Calculated properties

LaPd₂ [Fd3̄m] was studied in HSE06, where its volume equals 20.1 Å³ per atom.
Sn₃NbGa₂N₂ [P3m1] was studied in PBEsol, where its volume equals 18.6 Å³ per atom.
Within r2SCAN, InGaBP₃ [P6₃mc] ((0001) in-plane biaxial strain of -1%) is found to have a volume of 18.7 Å³ per atom.
Within rVV10, ordered Hf₀.₇₅Zr₀.₂₅Se₂ [P3̄m1] (pressure: 1 GPa) is found to have a volume of 25.1 Å³ per atom.
TaNb₃Ti₂C₃ [P3m1] was studied in PET-MAD-S 1.6 (machine-learned potential), where its volume equals 13.7 Å³ per atom.
Within r2SCAN+rVV10, Cu₂MnSiSe₄ [I4̄2m] ((001) in-plane biaxial strain of +0.8%) is found to have a volume of 21.5 Å³ per atom.
GaAl₃N₂As₂ [P3m1] was studied in r2SCAN+SOC, where its volume equals 16.3 Å³ per atom.
Within PBEsol, Rh₃PdGa₂ [P3̄m1] is found to have a volume of 13.7 Å³ per atom.
Within rVV10, Sn₂ZrSe₆ [R3̄] is found to have a volume of 27.0 Å³ per atom.
CsAsSTe [R3m] was studied in GAM, where its volume equals 33.2 Å³ per atom.
In the lab, Ba2In2O5 (Ima2) shows a volume of 16.97 Å³/atom (diffraction). Ba2In2O5 [P4/mmm] was studied in r2SCAN, where its volume equals 16.5 Å³ per atom.
Within r2SCAN, ordered Cd₀.₈Mg₀.₂Te [Imm2] is found to have a volume of 34.9 Å³ per atom.